Computed values

DFT (LDA) run on chalcopyrite cadmium tin diarsenide, -1% biaxial strain in the (100) plane finished: calculated band gap = 0.00 eV; vs experiment: unstrained CdSnAs2 (chalcopyrite, I-42d): band gap 0.26 eV
optB88-vdW run on HgP2 (Pna21), +0.75% uniaxial strain along [001] finished: calculated band gap = 1.27 eV
v2-sregTM run on In3NAs2 (No. 156), +3% uniaxial strain along [0001] finished: calculated band gap = 0.00 eV
DFT (r2SCAN) run on TaW2Mo (No. 44) finished: calculated band gap = 0.00 eV
hybrid DFT (HSE06) run on MgZn2S3 (No. 31) finished: calculated band gap = 3.62 eV
evGW0@r2SCAN run on wurtzite zinc telluride (No. 186), +2.4% biaxial strain in the (0001) plane, other dimensions held finished: calculated band gap = 2.33 eV; vs experiment: ZnTe (P63mc): band gap 2.3 eV (nanostructure, micro-photoluminescence of single nanowires at room temperature)
DFT (LDA) run on Ti2CN4 (No. 164) finished: calculated band gap = 0.90 eV
HSEsol run on ordered Sn0.5Ge0.5O2 (No. 65) finished: calculated band gap = 3.23 eV
HISS+SOC run on TiTaCu (P4/nmm) finished: calculated band gap = 0.00 eV
hybrid DFT (HSE06) run on 21R-carborundum (No. 160), +1.2% uniaxial strain along [1-100] finished: calculated band gap = 2.65 eV; vs experiment: unstrained SiC (21R, R3m): band gap 2.86 eV (exciton energy gap, at 4.2 or 6 K)
DD-r2SCANH run on Rb2CuAgZn2Se4 (No. 12) finished: calculated band gap = 3.34 eV
OFR2 run on Hf3N (P6322) finished: calculated band gap = 0.00 eV
HISS+SOC run on CaB2Se4 (No. 66) finished: calculated band gap = 2.69 eV
HISS+SOC run on NaLi2BiBr6 (No. 148), +1.5% biaxial strain in the (0001) plane finished: calculated band gap = 3.51 eV
DFT-PBEsol run on wurtzite CdTe (P63mc), -0.5% uniaxial strain along [0001] finished: calculated band gap = 0.70 eV; vs experiment: CdTe (P63mc): band gap 1.47 eV (film, UV-Vis absorption)
hybrid DFT (HSE06) run on n = 3 Ruddlesden–Popper Sr4Ti3O10, +0.5% biaxial strain in the (001) plane finished: calculated band gap = 3.30 eV; vs experiment: Sr4Ti3O10 (I4/mmm): band gap 3.39 eV (film, 49.3 nm, in the basal plane, ellipsometry and reflectivity)
HISS+SOC run on RbNaHgF6 (No. 149), on the lattice of CsNaHgF6 (remark: doubtful) finished: calculated band gap = 1.48 eV
DFT (LDA) run on Zr3BC3 (P4/mmm) finished: calculated band gap = 0.00 eV
DD-RSH-CAM run on CBrN (No. 59) finished: calculated band gap = 8.86 eV
HISS run on La2PdAl6 (P-3m1) finished: calculated band gap = 0.00 eV
DFT (LDA) run on MgAgSeSO6 (No. 8) finished: calculated band gap = 0.00 eV
DFT (LDA) run on ordered Sn0.375Ge0.625 (No. 115) finished: calculated band gap = 0.00 eV
hybrid DFT (HSE06) run on SrGaAlTeSe3 (No. 39) finished: calculated band gap = 2.35 eV
optPBE-vdW run on PbNi2Sn2O7 (No. 139) (remark: not the ground state) finished: calculated band gap = 0.00 eV
DD-r2SCANH run on β-YPS (No. 12) finished: calculated band gap = 8.31 eV
hybrid DFT (HSE06) run on Al3GaC2O2 (No. 42), -0.8% uniaxial strain along [010] finished: calculated band gap = 1.88 eV
HSEsol run on Fe5Li (No. 123) finished: calculated band gap = 0.00 eV
PBEsol+DMFT run on Ta3Pd (Pm-3n) finished: calculated band gap = 0.00 eV
HISS run on Zn2Hg2SeTe3 (No. 156), -0.8% biaxial strain in the (10-10) plane finished: calculated band gap = 0.66 eV
hybrid DFT (HSE06) run on ScAlN2 (I41/amd) finished: calculated band gap = 2.09 eV
DFT (LDA) run on RuPSe (No. 14), on the lattice of RuAsSe finished: calculated band gap = 0.25 eV
hybrid DFT (HSE06) run on CdAl2Te4 (No. 111) finished: calculated band gap = 2.19 eV